{"compound": "Mo6SnPb", "space_group": "Pm-3, #200", "system": "+0.75% equibiaxial strain in (001)", "method": "GGA-PBEsol", "volume [A^3/atom]": 16.6}
{"compound": "MoPt3Cu2", "space_group": "P4/mmm, #123", "method": "r²SCAN", "volume [A^3/atom]": 14.1}
{"compound": "ScInAl2O6", "space_group": "P-3m1", "method": "r²SCAN", "volume [A^3/atom]": 10.6}
{"compound": "HfNiGa", "space_group": "P-62m", "system": "+3% biaxial strain in the (0001) plane", "method": "r²SCAN", "volume [A^3/atom]": 15.5}
{"compound": "C2N4O4S3", "space_group": "C2/c, #15", "method": "HSE06+D3(BJ)", "volume [A^3/atom]": 15.3, "expt.": "volume = 15.61 Å³/atom (293 K, diffraction)"}
{"compound": "La3Ni2N6", "space_group": "I4/mmm", "system": "at 1.5 GPa", "method": "GGA-PBEsol", "volume [A^3/atom]": 12.8}
{"compound": "LaMnGe", "space_group": "P4/nmm, #129", "method": "r²SCAN", "remark": "doubtful: it relaxed to a cell whose proportions differ from the given one's by over 8%", "volume [A^3/atom]": 23.1}
{"compound": "Pd8Sn2Bi", "space_group": "C2/m", "system": "-0.8% uniaxial strain along [100]", "method": "HSE", "volume [A^3/atom]": 16.9}